Calculated properties

AlBiO3 (No. 12), ε_biax = -1% in the (001) plane
functional: GW (G0W0@r2SCAN)
calculated band gap: 4.0 eV

MgCd2AsClI2 (No. 6), using the MgZn2AsClI2 cell parameters
functional: HSE
calculated band gap: 1.6 eV

AlInSi2S6 (No. 8), +2.4% strain along [100], no Poisson relaxation
functional: HISS
calculated band gap: 2.3 eV

Cd3Cu (No. 25), using the Ag3Cu cell parameters
functional: r2SCAN+D4
calculated band gap: 0.0 eV

Ga3AlP4 (No. 115), ε_biax = +0.75% in the (001) plane
functional: HSE
calculated band gap: 2.2 eV

CdZn3S2Te2 (No. 160)
functional: SCAN0
calculated band gap: 1.6 eV

Cs2PbBrCl2I (No. 44)
functional: HSE
calculated band gap: 3.0 eV

TiCu2Ag (No. 99)
functional: GGA-PBEsol
calculated band gap: 0.0 eV

Hg2CdZnTe4 (No. 82)
functional: LDA
calculated band gap: 0.0 eV

Mg2Rh (No. 15)
functional: WC
calculated band gap: 0.0 eV

Rb2MgI4 (No. 139)
functional: TASK
calculated band gap: 4.7 eV

Ta3Nb5Mo4 (No. 139)
functional: r2SCAN+SOC
calculated band gap: 0.0 eV

K2HfTeO6 (Fm-3m), -2.4% uniaxial strain along [001]
functional: r²SCAN
calculated band gap: 3.4 eV

Os4Si3Ge (No. 146)
functional: HSE
calculated band gap: 1.1 eV

InBiSe2 (No. 160)
functional: HSE
calculated band gap: 0.8 eV

Ca2SnSiAs4 (No. 82)
functional: r²SCAN
calculated band gap: 1.3 eV

HfTi2S3Se2Te (No. 8)
functional: r2SCAN+SOC
calculated band gap: 0.0 eV

Sr2Ge (Fm-3m)
functional: B3LYP
calculated band gap: 1.3 eV

Hf2Ti2SSe7 (No. 156), ε_biax = +1% in the (0001) plane
functional: r2SCAN+D3(BJ)
calculated band gap: 0.1 eV

W2VS5Te (No. 8)
functional: HSE06+D3(BJ)
remark: doubtful
calculated band gap: 0.3 eV

PdCu (No. 187)
functional: HSE03
calculated band gap: 0.0 eV
measured: PdCu (Pm-3m): band gap = 0 eV (metallic, no gap)

CsBiIn2Br6 (No. 146)
functional: HISS
calculated band gap: 3.2 eV

AgCs2AlF6 (No. 225), using the AgTl2AlF6 cell parameters
functional: HSE
calculated band gap: 5.7 eV

AsFCl2 (No. 8)
functional: DD-RSH-CAM
calculated band gap: 6.2 eV